Computed values

Calculations on the (110) MoW₂Si₆ surface (#69) (5.9 Å slab) with GGA-PBEsol yield a ⟨dNN⟩ of 2.423 Å, a slab thickness between the outermost nuclei of 5.396 Å and a minimum interatomic distance of 2.327 Å.

With PET-MAD-S 1.6 (machine-learned potential), we obtain for the neutral Ge_Si defect in ordered Sn₀.₁₂₅Ge₀.₇₅Si₀.₁₂₅ (#156) (32-atom supercell, elemental reference states) a formation energy E_f of -0.1 eV.

Calculations on the Fe_W defect in WS₂ (#194) (1 in every 8 substituted) with PBE+D3(BJ) yield a lattice constant a of 3.154 Å, a unit-cell edge length c of 12.07 Å, an average nearest-neighbor distance at the 6-coordinate dopant site of 2.332 Å and a change in cell volume per atom of -0.523 %.

With DFT-LDA, we obtain for the (110) zinc-blende BP surface (9.6 Å slab) a calculated band-gap energy of 0.4 eV. As measured, bulk BP (F-43m) has a band gap of 2.0 eV (300 K).

With GGA-PBE, we obtain for ordered Si₀.₂₅Ge₀.₇₅O₂ (#143) (remark: doubtful) a ⟨dNN⟩ of 1.710 Å, a unit-cell edge length c of 9.179 Å and a mean interatomic distance between germanium and its 4 nearest neighbouring atoms of 1.767 Å.

Calculations on the (110) Zn₂CuNi surface (#47) (8.4 Å slab) with GGA-PBEsol yield a work function φ of 4.8 eV.

Calculations on HfOTe (#156) with r2SCAN meta-GGA (remark: doubtful: the average over energy may be far from the value at the Fermi level itself, and can even change the other way) yield a N(E) within ~0.4 eV of EF of 0.315 states/eV per atom.

With WC, we obtain for ordered In₀.₇₅Ga₀.₂₅P₀.₂₅Sb₀.₇₅ (#38) a V/N of 31 Å³/atom.

Calculations on the (112̄0) ordered Sc₀.₇₅In₀.₂₅N surface (#166) (4.8 Å slab) with GGA-PBEsol yield a surface energy per unit area of 2.8 J/m².

With GGA-PBEsol, we obtain for the O_N defect in LiCNS (#186) (with 25% oxygen) a lattice constant a of 4.160 Å, a unit-cell edge length c of 10.64 Å, a d_avg (doped site to nearest atom) of 1.217 Å and a change in cell volume per atom of -1.379 %.

Calculations on the (010) surface of In3PSb2 (Imm2) (6.7 Å film) with DFT-LDA (remark: doubtful: it includes the strain energy of another functional's geometry) yield a surface energy per unit area of 0.6 J/m².

With r2SCAN meta-GGA, we obtain for the Zn_In defect in InF₃ (#167) (1 in every 8 substituted) a lattice constant a of 5.184 Å, a unit-cell edge length c of 14.59 Å, an average nearest-neighbor distance at the 6-coordinate dopant site of 1.962 Å and a change in cell volume per atom of -3.179 %.

With GGA-PBEsol, we obtain for the B_C defect (next to 6 Nb) in ordered Ta₀.₆Nb₀.₄C (#166) (with 20% boron) a N(E) within ~0.4 eV of EF of 0.326 states/eV per atom.

With PET-MAD-S 1.6 (machine-learned potential), we obtain for the As_S defect (next to 3 Zr) in MoZrS₄ (#187) (1 in every 16 substituted) (remark: doubtful: it includes the strain energy of another functional's geometry) an energy of substitution of 2.8 eV.

Calculations on the Ag_Mg defect in ordered Mg₀.₅Zn₀.₅O (#26) (1 in every 8 substituted) with GGA-PBEsol yield a cell spin magnetic moment of 1 Bohr magnetons and a largest local magnetic moment (spin contribution) of 0.284 Bohr magnetons.

Calculations on Na₃AsP₂H₁₈ (#164) with PBE+D3(BJ) yield a calculated band-gap energy of 0.0 eV.

With SevenNet-0 (machine-learned potential), we obtain for the (001) MnS surface (#225) (14.9 Å slab) (remark: not the ground state) a surface energy per unit area of 0.4 J/m².

Calculations on ordered Mg₂Sn₀.₅Si₀.₅O₄ (#216) with PBE+D3 yield a CBM effective mass of 0.33 m_0.

Calculations on Pb2SnS2Se (P3m1) with MACE-MPA-0 (machine-learned potential) (remark: without LO-TO splitting) yield a top zone-centre optical mode of 238 cm⁻¹.

Calculations on BeGeAs2 (R3m) with GGA-PBEsol yield a V/N of 20 Å³/atom.

Calculations on MoSi2-type FeAl2 (I4/mmm) with GGA-PBEsol yield a ΔHf of -0.4 eV atom⁻¹. Experiment gives FeAl2 (P-1) a formation enthalpy of -18.9 kcal/mol, or -0.273 eV/atom (298 K).

Calculations on Zn₆Se₃Te₂S (#1) with PBE+D3(BJ) yield a hole eff. mass (directional harmonic avg.) of 0.412 m_0.

Calculations on the (112̄0) ordered Zr₀.₅Ti₀.₅N surface (#187) (4.6 Å slab) with GGA-PBEsol yield a surface energy per unit area of 2.8 J/m².

With HSE03, we obtain for ZnSc₂GeO₆ (#146) a calculated largest Eg near the Fermi energy of 4.766 eV and a calculated E_LUMO − E_HOMO of 4.766 eV.